Computed values

sodium thallium copper fluoride (NaTlCu2F8) [I422]; r2SCAN; effective mass of conduction electrons within the a–b plane 15 m0; electron effective mass m_e* along the c direction 8.8 m0
gadolinium gold telluride (GdAuTe2) [P-42_1m]; r2SCAN+rVV10; largest magnetic moment from the spin density integrated over an atomic sphere 7.02 μ_B; relative energy of the lowest-lying non-altermagnetic spin structure (lowest altermagnet taken as zero) -1.8 meV per magnetic atom
sodium lithium silver chloride (Na3LiAg4Cl8) [R-3m]; HSE06; calculated band-gap energy 4.0 eV
La-Cu-Ga-Sn compound La2Cu3GaSn4 [P-4m2]; r2SCAN; zz component of the La electric-field-gradient tensor in its principal axis system 4.43 ×10²¹ V/m²; asymmetry parameter η of the La EFG tensor 0.74; magnitude of the La quadrupole coupling constant 22.1 MHz; highest pure quadrupole resonance frequency of lanthanum 4.45 MHz; zz component of the Ga electric-field-gradient tensor in its principal axis system -5.13 ×10²¹ V/m²; asymmetry parameter η of the Ga EFG tensor 0.00
iron molybdenum sulfide (FeMo2S4) [C2/c]; r2SCAN; largest magnetic moment from the spin density integrated over an atomic sphere 3.18 μ_B; relative energy of the lowest-lying non-altermagnetic spin structure (lowest altermagnet taken as zero) -2.2 meV per magnetic atom; vs experiment: FeMo2S4 (Cc): ordered moment = 3.16 μB (for Fe, at a low temperature, by neutron diffraction, on a powder)
platinum gallium germanide (PtGaGe) [F-43m]; r2SCAN; density of states at the Fermi level with spin-orbit coupling 0.30 per eV per atom
nickel germanide (Ni3Ge4) [C2/m]; r2SCAN; stiffness matrix element C11 232 GPa; stiffness matrix element C12 103 GPa; stiffness matrix element C13 95.5 GPa; stiffness matrix element C22 206 GPa; stiffness matrix element C23 113 GPa; stiffness matrix element C33 230 GPa
Mo3Mn8Si8 [Pnma]; r2SCAN; mean Bader effective charge Q_B of Mo 0.35 e; mean Bader effective charge Q_B of Mn 0.36 e; mean Bader effective charge Q_B of Si -0.49 e